Simulation summary

Sc2CuAg3Al6 [P-6m2, #187] was studied in r²SCAN, where its mean atomic volume equals 17 Å^3/atom.
Within r2SCAN-L, hexagonal Ho2O3 (remark: not the ground state) is found to have a mean atomic volume of 13 Å^3/atom. Experimentally, Ho2O3 (Ia-3) has a volume of 14.91 Å³/atom (diffraction).
SrLa5In6 [Immm] was studied in PBEsol, where its mean atomic volume equals 30 Å^3/atom.
Hf2Al [P6_3/mmc, #194] was studied in LDA, where its mean atomic volume equals 19 Å^3/atom.
Within r²SCAN, TaAu2Cu [P4/mmm, #123] is found to have a mean atomic volume of 16 Å^3/atom.
Within PBEsol, La3CeCu2O8 [Amm2] is found to have a mean atomic volume of 14 Å^3/atom.
Within HSE06, Cs2PbBr4 [C2/m] is found to have a mean atomic volume of 41 Å^3/atom.
Within PBEsol, Ca8Ga2Si [C2/m, #12] is found to have a mean atomic volume of 29 Å^3/atom.
SnPt2O6 [C2/m, #12] was studied in LDA, where its mean atomic volume equals 12 Å^3/atom.
Within MACE-MPA-0+D3(BJ) (machine-learned potential), Hf2Pt2AlSb [I-42d, #122] is found to have a mean atomic volume of 20 Å^3/atom.
Within EAM (force field), Ta3W3Mo [R3m, #160] is found to have a mean atomic volume of 17 Å^3/atom.
Within MACE-MPA-0 (machine-learned potential), CaPb3Ag4Bi4 [Cm, #8] is found to have a mean atomic volume of 29 Å^3/atom.